Calculated properties

## MnIrPt6 (I4/mmm, tetragonal)
r2SCAN results
atomic volume: 15 Å3/atom

## CClN (P4/nmm)
rVV10 results
atomic volume: 20 Å3/atom
experimental value: CClN (Pmmn): volume 21.63 Å³/atom (diffraction)

## Sc4CSeS2 (Imma, orthorhombic), Imma chemical order, 46% hetero-pairs
r2SCAN results
atomic volume: 17 Å3/atom

## SiO2 (silica) (P6_322, hexagonal), -1% axial strain in the [1-100] direction
HSE06 results
atomic volume: 16 Å3/atom
experimental value: unstrained SiO2 (P3221): volume 12.57 Å³/atom (diffraction)

## O (oxygen) (C2/m, monoclinic), at 3 GPa
PBEsol+D3(BJ) results
atomic volume: 10 Å3/atom

## Y2S2Se (Immm, orthorhombic)
SOGGA11 results
atomic volume: 28 Å3/atom

## HfTi2SnS8 (P3m1, trigonal), at 1 GPa
HSE06+D3 results
atomic volume: 21 Å3/atom

## GeF4 (germanium tetrafluoride) (C2/c, monoclinic)
CHGNet 0.3.0+D3(BJ) (machine-learned potential) results
atomic volume: 15 Å3/atom
experimental value: GeF4 (I-43m): volume 16.50 Å³/atom (diffraction)